Task: estimate the HSEsol result for Pd1 Pt1 Ta2 in Cmmm (+0.5% (001) biaxial strain).
Answer: calculated E_g 0.00 eV

Q: What does HSE06 give for Al1 Ba1 Sn1 Zn2 in I4mm?
A: The density of states within about 0.2 eV of the Fermi energy is 0.268 states/eV per atom.

Task: estimate the PET-OMat-S (machine-learned potential) result for MAX-phase Nb2GeC (with the lattice vectors of Nb2AuC) (remark: without LO-TO splitting).
Answer: highest-frequency Γ mode without LO–TO splitting 574 cm^-1

Q: What does r2SCAN give for HfSn2SiO8 in Cmm2 (remark: without LO-TO splitting)?
A: The highest-frequency Γ mode without LO–TO splitting is 828 cm^-1.

Task: estimate the r2SCAN+rVV10 result for MgSn2GeO4 in I4mm (remark: doubtful).
Answer: hole eff. mass (directional harmonic avg.) 1.404 m0

Q: What does PBEsol give for ordered Mg0.2Hg0.8Se in I-4?
A: The E_f is -0.40 eV atom⁻¹.

Task: estimate the vdW-DF-cx result for Nb1 Pd1 Ru1 in P6_3/mmc.
Answer: average volume per atom 15.3 Å³ per atom

Task: estimate the r2SCAN+rVV10 result for C54 TiSi2 (+0.8% (100) biaxial strain).
Answer: average volume per atom 14.1 Å³ per atom
When unstrained TiSi2 (Fddd) is measured, the volume is 14.14 Å³/atom (diffraction).

Task: estimate the PBEsol result for Ba1 Ca1 Sr2 Te4 in Cmmm.
Answer: v_L (polycrystal) 3.603 km/s, isotropic aggregate V_S 2.068 km/s and elastic-constant Debye temperature T_D 206.6 K

Task: estimate the PET-OMAD-S (machine-learned potential) result for Rh in R-3m (remark: without LO-TO splitting).
Answer: highest-frequency Γ mode without LO–TO splitting 221 cm^-1

Task: estimate the PBEsol result for Al1 Cu2 Ta1 in P4/mmm.
Answer: lowest ω_opt(Γ) (< 0 if imaginary) 133.8 cm^-1

Q: What does MACE-MPA-0 (machine-learned potential) give for Fe1 Si1 in P6/mmm (with the lattice vectors of FeGe) (remark: without LO-TO splitting)?
A: The highest-frequency Γ mode without LO–TO splitting is 286 cm^-1.
In the lab, unstrained Fe1 Si1 (cubic, P213) shows a highest zone-centre phonon of 466 cm⁻¹ (single crystal, 20 K, infrared reflectivity with Kramers-Kronig analysis).